CGe2Si5 in I-42m (+0.75% shear strain between [110] and [001]) was studied in hybrid DFT (HSE06), where its calculated band gap equals 0.73 eV.
LaSc2LuO6 in P3m1 (on the lattice of LaY2LuO6) was studied in hybrid DFT (HSE06), where its calculated band gap equals 4.84 eV.
AgIn2 in P63/mmc was studied in hybrid DFT (HSE06), where its calculated band gap equals 0.00 eV. Measurements on AgIn2 (C16, I4/mcm) find a band gap of 0 eV (a metal, no gap).
Within DD-RSH-CAM, LiNb3O8 in Cm (at 8 GPa) is found to have a calculated band gap of 5.09 eV. In the lab, LiNb3O8 (P21/c) at ambient pressure shows a band gap of 3.71 eV (powder, diffuse reflectance).